crystal  symmetry  system  theory  remark  result  observed
Cd4MgS3Te2  R3m  -  r2SCAN meta-GGA  -  lowest optical phonon at the zone centre (negative if imaginary) 21.53 cm⁻¹  -
Mg3Hg2O5  R-3m  -  DFT (PBEsol)  without LO-TO splitting  top optical phonon 547 cm-1  -
NaCdI3  C2/m  on the lattice of AgCdI3  vdW-DF2  -  calculated band gap 1.5 eV  -
RhInNa2Cl6  R3  -  r2SCAN+D3(BJ)  -  calculated band gap 1.8 eV  -
ZrAl2BaO6  P-3m1  -  r2SCAN+rVV10  -  calculated band gap 2.6 eV  -
Ga3BP4  P-4m2  -  MACE-MPA-0+D3(BJ) (machine-learned potential)  -  bulk modulus 95 GPa  -
ZnCd3Se3Te  Pm  -2.4% biaxial strain in the (010) plane  HSE06 hybrid DFT  -  calculated smallest direct gap 1.649 eV; energy relative to the unstrained cell 7.801 meV/atom; mean in-plane stress, positive in tension -1.754 GPa  -
Be2Cd2HgTe5  R3m  -  PET-OMat-S+D3(BJ) (machine-learned potential)  -  volume 29 Å³/atom  -
Rb2H2S  C2/c  -  WC  -  energy of formation -0.6 eV/atom  -
Cu2MgSiSeTe3  Cm  +1.5% biaxial strain in the (001) plane  BLYP  -  energy relative to the unstrained cell 2.238 meV/atom; mean in-plane stress, positive in tension 0.837 GPa  -
hexagonal BaBr2  -  +1.5% uniaxial strain along [1-100]  HSE06 hybrid DFT  -  calculated band gap 5.0 eV  -
Zn5MgO6  P31m  -  rigid-ion Morse (force field)  -  shear modulus (Hill average) 37.54 GPa; Young's modulus (Hill average) 103.7 GPa; elastic constant C11 205.3 GPa; elastic constant C12 135.3 GPa; elastic constant C13 117.5 GPa; elastic constant C33 167.7 GPa  -
ZnN6  P21/c  -  rVV10  -  volume 14 Å³/atom  -
ilmenite-type NaNbO3  R-3  -  vdW-DF-cx  -  calculated smallest direct gap 3.993 eV  NaNbO3 (Pbcm): smallest direct gap = 4.45 eV (295 K, spectroscopic ellipsometry)
AgNaBeSiSe4  I-4  -2.4% uniaxial strain along [110], other dimensions held  HSE06 hybrid DFT  -  calculated band gap 2.7 eV  -
PtTiSi  F-43m  -0.5% biaxial strain in the (001) plane  r2SCAN meta-GGA  without LO-TO splitting  top optical phonon 300 cm-1  -
AgHfPO5  C2/c  -  DD-r2SCANH+SOC  -  calculated band gap 5.9 eV  -
Ca4H6BrCl  C2/m  +1.5% biaxial strain in the (010) plane  r2SCAN meta-GGA  -  calculated band gap 2.1 eV  -
B19 TiAu  Pmma  +1.5% biaxial strain in the (001) plane, other dimensions held  r2SCAN meta-GGA  -  lowest optical phonon at the zone centre (negative if imaginary) 68.31 cm⁻¹  -
PbInNb  Cmcm  -  PET-OMAD-S (machine-learned potential)  -  energy of formation 0.2 eV/atom  -
Al2PNbO8  Cmmm  -  HSE06 hybrid DFT  -  calculated band gap 2.6 eV  -
PbCaAg2Br6  R3  -  DFT (PBEsol)  -  bulk modulus 33 GPa  -
NaSe  P-1  -  r2SCAN meta-GGA  doubtful: two programs disagree under PBEsol  static permittivity 8  -
Ga2AgAu2Lu  P-3m1  -  r2SCAN+D3(BJ)+SOC  -  volume 18 Å³/atom  -
HgBaF4  P4/mmm  -  BLYP  -  mean electron mass 0.51 m_e  -
AlAuLa  C2/m  -  r2SCAN meta-GGA  -  volume 25 Å³/atom  -
AlBN2  R3m  at 15 GPa  SCAN  -  volume 8 Å³/atom  -
AlZn3Ca2  Cm  -  DFT-LDA  -  density of states within about 0.2 eV of the Fermi level 0.479 states/eV per atom  -
GaHg2CuTe3S  Cm  -  N12  without LO-TO splitting  top optical phonon 290 cm-1  -
ZnNiPtSc  I-4m2  -  DFT (PBEsol)  -  energy of formation -0.7 eV/atom  -
GaAg2SrGe  I4mm  -  HSE06 hybrid DFT  -  volume 22 Å³/atom  -
Ag3Ni2Zr  P6/mmm  -  r2SCAN meta-GGA  -  volume 17 Å³/atom  -